First-principles data

- WMoS$_{2}$Se$_{2}$ (space group Pm, monoclinic), two-dimensional (2D) nanosheet, 1 ML: PBE+D3(BJ) cleavage energy E$_{cl}$ 0.5 J m-2
- beta-iron monoboride: DFT-PBE electronic density of states near the Fermi level (within about 0.2 eV) 0.796 states/eV per atom, spin polarization P close to the Fermi level -69.89 %, highest spin magnetic moment among all atomic sites 1.258 μB [measured: ordered moment = 1.1 μB (for Fe, 4 K, magnetisation)]
- Co$_{3}$Si (space group P6$_{3}$/mmc, hexagonal), (0001) facet, film thickness 7.8 Å: DFT-PBEsol average distance from each atom to its closest neighbor 2.380 Å, film thickness measured between the outermost atomic centers 5.867 Å, shortest interatomic distance 2.371 Å
- AgNO2 (space group Imm2), S substituting for N, 1 in 8: rVV10 total spin magnetic moment of the cell 1 μB, highest spin magnetic moment among all atomic sites 0.127 μB
- hcp ruthenium, (0001) facet, film thickness 6.4 Å: DFT-PBE γ$_{surf}$ 2.6 J m-2
- nickel(II) bromide (NiBr$_{2}$) (space group R$\bar{3}$m, rhombohedral), two-dimensional (2D) nanosheet, 2-layer: r2SCAN+rVV10 average distance from each atom to its closest neighbor 2.536 Å, thickness between the outermost atoms 8.976 Å, average spacing between neighboring layers 6.136 Å
- ordered Ga$_{0.5}$Al$_{0.5}$N (space group P3m1, trigonal), (11$\bar{2}$0) facet, film thickness 9.4 Å: HSE06@PBE valence band maximum below the vacuum level 6.7 eV
- TaSiC$_{2}$ (space group P6$_{3}$mc, hexagonal), neutral V$_{C}$ (next to 3 Si and 1 Ta), 32-atom simulation cell: DFT-PBEsol avg. 1NN radial relaxation around the defect (+ outward, − inward) -0.113 Å, maximum host-atom displacement 0.323 Å
- chalcopyrite silver indium selenide, (110) facet, film thickness 8.8 Å: DFT-PBE γ$_{surf}$ 0.3 J m-2
- ordered Ge$_{0.5}$Si$_{0.5}$O$_{2}$ (space group F222, orthorhombic): PBE0 calculated band gap 6.6 eV
- In3Al2PAs4 (space group R3m), (11-20) surface, 8.4 Å film: DFT-PBEsol (remark: doubtful: it includes the strain energy of another functional's geometry) γ$_{surf}$ 0.6 J m-2
- ZnIn$_{2}$Te$_{3}$Se (space group Cm, monoclinic): PBE+D3(BJ) average volume per atom 32 Å³/atom
- W2SnMoS6Se2, sheet: DFT (LDA) (remark: doubtful: it includes the strain energy of another functional's geometry) alloy formation energy referenced to the corresponding WMoS$_{3}$Se and WSnS$_{3}$Se sheets 128.3 meV per atom
- BaSrHfTiO$_{6}$ (space group Cm, monoclinic): DFT-PBE E$_{f}$ -3.2 eV/atom
- ordered Mg$_{0.2}$Zn$_{0.8}$S (space group R3m, rhombohedral), (11$\bar{2}$0) facet, film thickness 3.9 Å: HSEsol calculated band gap 4.2 eV
- IrMoO$_{5}$ (space group Amm2, orthorhombic): SevenNet-0 (machine-learned potential) average volume per atom 14 Å³/atom
- MnVO$_{4}$ (space group Cmmm, orthorhombic), (100) facet, film thickness 12.7 Å: DFT-PBE work function 6.4 eV
- iron oxychloride (FeOCl) (space group Pmmn, orthorhombic), two-dimensional (2D) nanosheet, 1 ML: rev-vdW-DF2 electronic density of states near the Fermi level (within about 0.2 eV) 1.027 states/eV per atom, spin polarization P close to the Fermi level -45.88 %, highest spin magnetic moment among all atomic sites 3.357 μB
- GaAl2P3 (space group P3m1), (11-20) surface, 7.7 Å film: DFT-PBE EA 4.3 eV
- ordered ZnS$_{0.25}$Se$_{0.75}$ (space group R3m, rhombohedral), (11$\bar{2}$0) facet, film thickness 7.9 Å: DFT-r2SCAN EA 3.5 eV
- melilite-type Ba$_{2}$ZnGe$_{2}$O$_{7}$, neutral Ge$_{i}$, 24-atom host supercell, chemical potentials taken from the elemental phases: SevenNet-0+D3(BJ) (machine-learned potential) energy of formation 2.9 eV
- CuAlHf$_{2}$O$_{6}$ (space group R3, rhombohedral): MACE-MPA-0 (machine-learned potential) bulk modulus B 168 GPa
- NaO$_{3}$Cl (space group P2$_{1}$/m, monoclinic), (001) facet, film thickness 6.2 Å: DFT-PBEsol EA 1.4 eV
- CoNi$_{3}$Al$_{4}$ (space group P4/mmm, tetragonal), Pt$_{Ni}$ (next to 8 Al and 6 Ni), +1.5% equibiaxial strain parallel to (001), Pt doping level 8.33%: DFT-PBEsol lattice parameter a 4.099 Å, length of lattice vector c 5.656 Å, mean dopant–neighbour distance over the 14 closest atoms 2.693 Å, atomic volume change ΔΩ/Ω$_{0}$ 1.089 %